According to r2SCAN meta-GGA, ErHPo (space group P-6m2, No. 187) has a volume per atom of 20.1 Å3/atom.
At the r2SCAN meta-GGA level, Zr3Se2S2 (space group C2/m) shows a volume per atom of 21.0 Å3/atom.
At the DFT (PBEsol) level, Ti2ZnN (space group P63/mmc) shows a volume per atom of 12.8 Å3/atom.
According to rev-vdW-DF2, GaSiTe (space group R-3m, No. 166) has a volume per atom of 26.9 Å3/atom.
At the r2SCAN meta-GGA level, CaLaPt2P2 (space group P-3m1) shows a volume per atom of 20.5 Å3/atom.
According to optB86b-vdW, TiBi2H (space group R3m, No. 160) has a volume per atom of 20.4 Å3/atom.
According to r2SCAN+rVV10, Y2Bi2O (space group C2/m) has a volume per atom of 25.6 Å3/atom.
According to r2SCAN meta-GGA, SrV2O6 (space group Pbcn) (no spin) has a volume per atom of 12.6 Å3/atom. In experiments on SrV2O6 (Pnma), the volume is 12.49 Å³/atom (diffraction).
At the r2SCAN meta-GGA level, ordered HgGe0.5Si0.5As2 (space group I-4, No. 82) shows a volume per atom of 24.7 Å3/atom.
At the r2SCAN meta-GGA level, Hf5C4N (space group Immm, No. 71) shows a volume per atom of 12.3 Å3/atom.
At the r2SCAN meta-GGA level, Sc2B3C2 (space group Cmmm, No. 65) shows a volume per atom of 10.4 Å3/atom.
At the HSE06+D3 level, Lu2CI2 (space group R-3m, No. 166) shows a volume per atom of 24.2 Å3/atom.
At the HSE06 hybrid DFT level, Sr2TiO(AsO4)2 (space group P21/c) shows a volume per atom of 13.2 Å3/atom.
According to r2SCAN meta-GGA, Sc2CuSi3 (space group P6/mmm) has a volume per atom of 16.5 Å3/atom.
According to r2SCAN+rVV10, germanium diselenide (GeSe2) (space group Ibam, No. 72) has a volume per atom of 29.0 Å3/atom.
According to r2SCAN meta-GGA, ScCoB4 (space group Pbam, No. 55) has a volume per atom of 8.6 Å3/atom.
According to r2SCAN meta-GGA, Mn6ZnGeN2 (space group P4/mmm, No. 123) has a volume per atom of 12.6 Å3/atom.
At the r2SCAN meta-GGA level, PrMg2Rh (space group Cmcm, No. 63) shows a volume per atom of 22.6 Å3/atom.
At the r2SCAN meta-GGA level, Ba2O (space group P4/nmm, No. 129) shows a volume per atom of 41.7 Å3/atom.
At the optB86b-vdW level, Y4CI5 (space group C2/m) shows a volume per atom of 30.1 Å3/atom.
According to r2SCAN meta-GGA, Ti3GaN (space group Pm-3m, No. 221) has a volume per atom of 13.7 Å3/atom.
According to HSE06 hybrid DFT, YCuSeS (space group P3m1, No. 156) has a volume per atom of 22.1 Å3/atom.
According to r2SCAN meta-GGA, Ca2P2Se6 (space group P2_1/c, No. 14) has a volume per atom of 25.3 Å3/atom. Experimentally, it has a volume of 24.90 Å³/atom (diffraction).
At the r2SCAN meta-GGA level, SrNi5P2 (space group C2/m, No. 12) shows a volume per atom of 13.9 Å3/atom.